DFT results

We ran PET-OMat-S (machine-learned potential) on Sc₂InN₃ in P3̄m1 and found that its average volume per atom is 12 Å^3/atom.
When orthorhombic BaH₂ is calculated with PW91, the average volume per atom is 19 Å^3/atom. Measurements on it find a volume of 18.54 Å³/atom (diffraction).
We ran SevenNet-l3i5 (machine-learned potential) on HgPbSSe in P3m1 (at 2 GPa) and found that its average volume per atom is 32 Å^3/atom.
When cubic Ti₂C (biaxially strained by -1.6% in the (110) plane) is calculated with PET-MAD-S 1.6 (machine-learned potential), the average volume per atom is 13 Å^3/atom.
When AlB2-type ScB₂ is calculated with SevenNet-l3i5 (machine-learned potential), the average volume per atom is 10 Å^3/atom. Experiment gives it a volume of 10.08 Å³/atom (diffraction).
When SnO₂ in P6₂22 is calculated with PBE+D3(BJ), the average volume per atom is 23 Å^3/atom. In experiments on SnO2 (P42/mnm), the volume is 11.92 Å³/atom (diffraction).
We ran PW91 on AlGaSc₂O₆ in P6̄m2 (biaxially strained by -1.2% in the (0001) plane) and found that its average volume per atom is 11 Å^3/atom.
When zinc-blende CdTe in F4̄3m (biaxially strained by -1% in the (001) plane) is calculated with DFT-PBEsol, the average volume per atom is 34 Å^3/atom. Measurements on unstrained CdTe (F-43m) find a volume of 34.01 Å³/atom (diffraction).
We ran DFT-r2SCAN on pyrite-type PdAs₂ and found that its average volume per atom is 18 Å^3/atom. As measured, it has a volume of 17.87 Å³/atom (diffraction).
When Ti₄Mn₂O₉F₂ in C2/m is calculated with PBE+U, the average volume per atom is 12 Å^3/atom.
We ran PBE+D3 on Sn₂ZnMgO₆ in R3 (biaxially strained by -1% in the (0001) plane) and found that its average volume per atom is 12 Å^3/atom.
When ScBiH₆ in Fm3̄m is calculated with PET-OMAD-S (machine-learned potential), the average volume per atom is 17 Å^3/atom.